Calculated properties

NaSrSbCl$_6$ (P312); r2SCAN meta-GGA; elastic Debye temperature θ$_D$ 182.3 K
Hf$_2$VNi$_3$ (R$\bar{3}$m); r2SCAN meta-GGA; near-Fermi-level density of states (DOS, window half-width ≈ 0.2 eV) 1.060 states/eV per atom
Cu$_2$FeAlO$_4$ (P312); r2SCAN meta-GGA; formation enthalpy -1.78 eV atom⁻¹
Ti$_3$Te$_2$Se (C2/m); rev-vdW-DF2; formation enthalpy -0.84 eV atom⁻¹
Zr$_3$CuAs (Cmcm); PET-MAD-S 1.6 (machine-learned potential); V/N 20.5 Å³ per atom
MoP (P63/mmc); DFT (PBEsol); elastic Debye temperature θ$_D$ 620.9 K; vs lab value: MoP (hexagonal WC-type, P-6m2): Debye temperature = 573 K (single crystal, calorimetric, specific heat)
Heusler MnCo2Si (Fm-3m), +2% biaxial strain in the (111) plane; PBEsol+DMFT; largest long-lived d-shell local moment in the paramagnetic state 3.332 μB; max. instantaneous d moment 3.527 μB
WRuIr$_2$O$_8$ (Cmm2), +1% strain applied along the [100] axis; DFT-LDA; near-Fermi-level density of states (DOS, window half-width ≈ 0.4 eV) 0.509 states/eV per atom